Calculated properties

When monoclinic I5La4P (C2/m, monoclinic) is calculated with r2SCAN+rVV10, the formation enthalpy is -1.71 eV atom⁻¹.
When cubic Ba2CrO6Ru (Fm-3m, cubic) is calculated with r2SCAN+rVV10, the mass density is 7.00 g cm⁻³, the decomposition energy (negative if stable) is -24 meV per atom and the cohesive energy of the solid is 5.66 eV atom⁻¹.
When tetragonal Eu2GaO4 (I4/mmm, tetragonal) is calculated with r2SCAN+rVV10, the incompressibility is 170 GPa.
We ran GGA-PBE on tetragonal AlNNd2O3 (I4mm, tetragonal) and found that its G-modulus is 105 GPa and its E-modulus is 262 GPa.
When cubic Cs2I6Pd (Fm-3m, cubic) is calculated with r2SCAN with spin-orbit coupling, the VBM spin splitting (r2SCAN) is 0.000 meV, the valence-band-edge Rashba constant calculated with r²SCAN is 0.00 eV Å, the r2SCAN spin splitting at the conduction band minimum is 0.000 meV, the CBM Rashba splitting parameter calculated with r²SCAN is 0.00 eV Å and the r2SCAN VBM valley splitting is 0.000 meV.
We ran r²SCAN on cubic BiSm3 (Pm-3m, cubic) and found that its formation enthalpy is -0.49 eV atom⁻¹.
We ran r2SCAN+U+rVV10 on triclinic Cl6CuTi (P-1, triclinic) and found that its magnetic polarization J is 0.00 T and its magnetic energy difference ΔE = E_other − EFM (lowest-energy other order) is -70 meV per magnetic atom.
We ran HSE on monoclinic C2CdO5 (C2, monoclinic) and found that its calculated smallest direct gap is 5.93 eV.
We ran r2SCANh on rhombohedral ordered K0.75Na0.25NO3 (R3, rhombohedral) and found that its average volume per atom is 14.5 Å³ per atom.
When tetragonal CsGaO2 (I-42d, tetragonal) is calculated with GGA-PBEsol, the formation enthalpy is -1.84 eV atom⁻¹.
We ran HSE on CuBS2 (P-4m2) and found that its calculated electronic band gap is 1.68 eV. When CuBS2 (I-42d) is measured, the band gap is 3.61 eV (powder, UV-Vis diffuse reflectance).
We ran r2SCAN+rVV10 on orthorhombic FeTa4Te4 (Cccm, orthorhombic) and found that its magnetic moment per atom is 0.00 Bohr magnetons per atom.